AgI-IV / r²SCAN0 / theoretical smallest direct gap: 3.197 eV; vs measured: AgI (wurtzite, P63mc): band gap = 2.8 eV (300 K)
chalcopyrite CuBS₂, (001) biaxial strain, ε = -2.4% / GLLB-SC / theoretical smallest direct gap: 3.367 eV; vs measured: unstrained CuBS2 (I-42d): band gap = 3.61 eV (powder, UV-Vis diffuse reflectance)
MoHfO₅ (space group #6), at p = 2.5 GPa / DFT (r2SCAN) / theoretical smallest direct gap: 1.928 eV
Zn₂CdMg₂O₅ (space group #160), (101̄0) biaxial strain, ε = +2.25% / DFT-PBE / theoretical smallest direct gap: 0.538 eV
TiHfO₄ (space group #109), +2.25% biaxial strain parallel to (001), zero out-of-plane strain / DFT-PBE / theoretical smallest direct gap: 2.441 eV
NbAg₃S₄ (space group #215) / hybrid DFT (HSE06) / theoretical smallest direct gap: 2.822 eV
SnHfO₄ (space group #164) / GW (G₀W₀@PBE) / theoretical smallest direct gap: 3.866 eV
beta-SiC, (110) biaxial strain, ε = +2.25% / GW (G₀W₀@PBE) / theoretical smallest direct gap: 5.198 eV; vs measured: unstrained SiC (3C, F-43m): smallest direct gap = 6.0 eV (298 K)
O1-NiO₂, (0001) biaxial strain, ε = -1% / PBE0 / theoretical smallest direct gap: 3.268 eV
BiSb₃Te₆, sheet / HSEsol / theoretical smallest direct gap: 1.255 eV
CaWO4 (space group I41/a), -1% biaxial strain in the (001) plane / HSE06@PBE / theoretical smallest direct gap: 5.835 eV
SiCN₂H₅BrCl₂ (space group #25), at p = 0.5 GPa / rev-vdW-DF2 / theoretical smallest direct gap: 1.165 eV
SnSiO₄ (space group #3), -4.5% strain along the [010] axis, no transverse cell relaxation / PBE0@PBE / theoretical smallest direct gap: 4.718 eV
ZrSi₃O₈ (space group #21) / DFT-PBE / theoretical smallest direct gap: 4.490 eV
rutile GeO₂ (space group #136), uniaxial strain ε = +0.8% along [100] / GW (G₀W₀@PBE) / theoretical smallest direct gap: 3.029 eV; vs measured: unstrained GeO2 (rutile, P42/mnm): band gap = 4.68 eV
SiSbAsO₇ (space group #173) / r²SCAN+D4 / theoretical smallest direct gap: 2.668 eV